Computed values

| formula | space group | case | method | remark | result | experimental value |
|---|---|---|---|---|---|---|
| Mo3Ir | P3m1 | - | DFT-PBEsol | - | cell volume per atom 15.1 Å^3/atom | - |
| HgAs2 (mercury arsenide) | Pna21 | - | DFT (LDA) | doubtful: it includes the strain energy of another functional's geometry | enthalpy of formation 0.08 eV per atom | - |
| KReBr6 (potassium rhenium bromide) | R-3 | -1% biaxial strain in the (0001) plane | DFT (r2SCAN) | - | cell volume per atom 33.0 Å^3/atom | - |
| Cr4Sn intermetallic | I4/m | - | LAK | - | theoretical bandgap 0.00 eV | - |
| Pd8SeS | P-4 | - | DFT (r2SCAN) | - | cell volume per atom 15.4 Å^3/atom | - |
| cotunnite HfO2 | Pnma | +1% uniaxial strain along [010] | PET-MAD-S 1.6 (machine-learned potential) | - | cell volume per atom 10.0 Å^3/atom | unstrained HfO2 (P21/c): volume 11.53 Å³/atom (diffraction) |
| FeCoSi (iron cobalt silicide) | P63/mmc | - | MACE-MPA-0 (machine-learned potential) | - | elastic stiffness coefficient c44 47.49 GPa; Poisson's ratio ν_H in the Hill approximation 0.356; longitudinal wave speed c_L in a polycrystal 6.595 km s⁻¹; transverse acoustic velocity v_T in polycrystalline form 3.117 km s⁻¹; elastic-constant Debye temperature T_D 467.4 K | - |
| B3NP2 | P3m1 | - | PET-OMat-S (machine-learned potential) | - | enthalpy of formation -0.27 eV per atom | - |
| MoNb2Si3Ge3 | C2 | - | r2SCAN+SOC | - | enthalpy of formation -0.33 eV per atom | - |
| Se2Br | C2/m | on the lattice of Se2Cl | SevenNet-l3i5+D3(BJ) (machine-learned potential) | - | Hill-averaged shear modulus G_H 9.37 GPa; isotropic Young's modulus in the Voigt–Reuss–Hill (VRH) scheme 26.80 GPa; Poisson's ratio ν_H in the Hill approximation 0.430 | - |
| MgZnV2O6 (magnesium zinc vanadium oxide) | Amm2 | spins up-up-down | DFT (r2SCAN) | - | largest local magnetic moment (spin contribution) 1.033 μB; E − E(FM start) 0.102 meV per V atom | - |
| MnGaGe (manganese gallium germanide) | P4/nmm | +3.6% biaxial strain in the (001) plane | rSCAN | - | total magnetic moment per atom 1.03 μ_B/atom | unstrained MnGaGe (Cu2Sb type, P4/nmm): saturation moment per atom 0.553 μB |
| ScPd6Si2 (scandium palladium silicide) | P-62m | - | r2SCAN+rVV10 | - | enthalpy of formation -0.63 eV per atom | - |
| In2ScAl2N5 (indium scandium aluminum nitride) | I-4m2 | - | PET-OMAD-S (machine-learned potential) | without LO-TO splitting | highest phonon wavenumber at q = 0 (without LO–TO splitting) 709 1/cm | - |
| Sc2InAlN4 (scandium indium aluminum nitride) | Cm | - | PET-OMAD-S+D3(BJ) (machine-learned potential) | - | bulk modulus B 204 GPa | - |
| InGa3Al4N2Sb6 | Cm | - | HSE12s | - | theoretical E_g^dir 0.231 eV | - |
| MgCdY6Sn4 intermetallic | P4/mmm | - | MACE-MPA-0 (machine-learned potential) | doubtful: the cell is unstable against strain in DFT | elastic stiffness coefficient c11 37.63 GPa; elastic stiffness coefficient c12 75.54 GPa; elastic stiffness coefficient c13 42.11 GPa; elastic stiffness coefficient c33 60.92 GPa; elastic stiffness coefficient c44 -1.95 GPa | - |
| Mn2TaNbO8 (manganese tantalum niobium oxide) | P2 | - | DFT-PBEsol | - | total magnetic moment per atom 0.67 μ_B/atom | - |
| ZnTiF6 (zinc titanium fluoride) | Fm-3m | at 16 GPa | DFT-PBEsol | - | theoretical E_g^dir 3.988 eV | - |
| CaCoF5 (calcium cobalt fluoride) | C2/m | -1% biaxial strain in the (001) plane | DFT-PBEsol | - | largest local magnetic moment (spin contribution) 3.035 μB; strain energy per atom 2.628 meV per atom; avg. in-plane stress (+ = tension) -2.303 GPa | - |
| CaLi4As2 (calcium lithium arsenide) | R-3m | - | SevenNet-0 (machine-learned potential) | - | Hill-averaged shear modulus G_H 25.51 GPa; isotropic Young's modulus in the Voigt–Reuss–Hill (VRH) scheme 63.54 GPa; elastic stiffness coefficient c11 89.04 GPa; elastic stiffness coefficient c12 31.47 GPa; elastic stiffness coefficient c13 18.69 GPa; elastic stiffness coefficient c33 65.81 GPa | - |
| Rh2Mg2Sn | P-3m1 | - | DFT-PBEsol | - | enthalpy of formation -0.43 eV per atom | - |
| Pd2NiSi4 (palladium nickel silicide) | C2/m | +1.6% uniaxial strain along [100] | hybrid DFT (HSE06) | - | theoretical bandgap 0.00 eV | - |
| Ni6CuAgAl4 intermetallic | I4/mmm | - | DFT-PBEsol | - | mean density of states in a window of roughly ±0.4 eV centred on E_F 0.491 states/eV per atom; Hill-averaged shear modulus G_H 51.82 GPa; isotropic Young's modulus in the Voigt–Reuss–Hill (VRH) scheme 141.4 GPa; elastic stiffness coefficient c11 290.3 GPa; elastic stiffness coefficient c12 61.40 GPa; elastic stiffness coefficient c13 167.3 GPa | - |